Calculated properties

tetragonal Sn<sub>2</sub>Ni<sub>3</sub>Ag<sub>3</sub> (P-4m2) was studied in MACE-MPA-0 (machine-learned potential), where its formation energy equals 0.0 eV per atom.
A sheet of WMoS2Se2 (+0.8% biaxial strain in its plane) was studied in DFT-HSE06 (remark: doubtful), where its electron affinity equals 3.7 eV.
hexagonal WRuCN (P-6m2) was studied in DFT-PBE (remark: doubtful: it includes the strain energy of another functional's geometry), where its formation energy equals 0.4 eV per atom.
An isolated sheet of HfSeTe was studied in HSE03, where its electron affinity equals 4.7 eV.
Within PET-OMat-S (machine-learned potential), trigonal SnSi<sub>5</sub>C<sub>6</sub> (P3m1) (at 1.5 GPa) is found to have a volume of 11 Å³ per atom.
FeO (Fm-3m) (+4.5% uniaxial strain along [111], other dimensions held) was studied in DFT-PBEsol, where its density of states within about 0.2 eV of the Fermi level equals 0.687 states/eV per atom, its mean Fermi velocity equals 2.799 10⁵ m/s, its spin polarisation near the Fermi level equals -98.77 %, its largest spin moment on one atom equals 3.611 μB and its uniaxial stress, positive in tension equals 10.69 GPa. As measured, FeO (Fm-3m) has an ordered moment of 4.03 μB (for Fe, for the composition Fe₀.₉₉O, at 8 K, by neutron diffraction, on a powder).
Within AM05, monoclinic CSi<sub>2</sub>O<sub>6</sub> (C2) (remark: doubtful: it includes the strain energy of another functional's geometry) is found to have a formation energy of -2.1 eV per atom.
Within BLYP, trigonal Mo<sub>3</sub>NbS<sub>7</sub>Se (P3m1) (biaxially strained by -1% in the (0001) plane) is found to have a density of states within about 0.4 eV of the Fermi level of 0.193 states/eV per atom.
Within DFT-PBEsol, AgSe (Fm-3m) (remark: doubtful) is found to have a density of states within about 0.4 eV of the Fermi level of 0.464 states/eV per atom.
Within PBE+D3(BJ), trigonal ordered VS<sub>0.5</sub>Se<sub>1.5</sub> (P3m1) is found to have a volume of 18 Å³ per atom.
monoclinic ordered In<sub>0.6</sub>Al<sub>0.2</sub>Ga<sub>0.2</sub>P (Cm) was studied in HSE06@PBE, where its calculated smallest direct gap equals 1.980 eV.
Within PET-OMAD-S (machine-learned potential), hexagonal PdTaGe (P-62m) is found to have a formation energy of -0.4 eV per atom.
An isolated sheet of ordered PbSe<sub>0.5</sub>Te<sub>0.5</sub> was studied in rev-vdW-DF2, where its ionization energy equals 4.6 eV.
Within r²SCAN+D3(BJ), trigonal ordered W<sub>0.5</sub>Mo<sub>0.5</sub>S<sub>1.25</sub>Se<sub>0.75</sub> (P3m1) (biaxially strained by +2.4% in the (0001) plane) is found to have an energy relative to the unstrained cell of 17.75 meV/atom and a mean in-plane stress, positive in tension of 6.006 GPa.
Nb7Ni6 (R-3m) was studied in revPBE, where its density of states within about 0.4 eV of the Fermi level equals 0.999 states/eV per atom.
Within DFT-PBE, ZrTi2VC4 (Pmmm) is found to have a longest distance from Ti to its first shell of neighbours of 2.226 Å.